First-principles data

crystal	symmetry	theory	result	experimental value
Tl3ScF6	Fm-3m	r²SCAN0	net magnetic moment 0.00 μB/atom	-
YBO3	R-3c	GGA-PBE	volume 12.1 Å³/atom	YBO3 (Cmcm): volume 10.89 Å³/atom (diffraction)